crystal & case & method & calculated direct band gap [eV] & experiment \\
\hline
molybdite (molybdic oxide) & sheet, 1L & rev-vdW-DF2 & 2.540 & MoO3 (orthorhombic alpha-MoO3, Pnma): smallest direct gap = 3.2 eV (nanostructure, diffuse reflectance spectroscopy) \\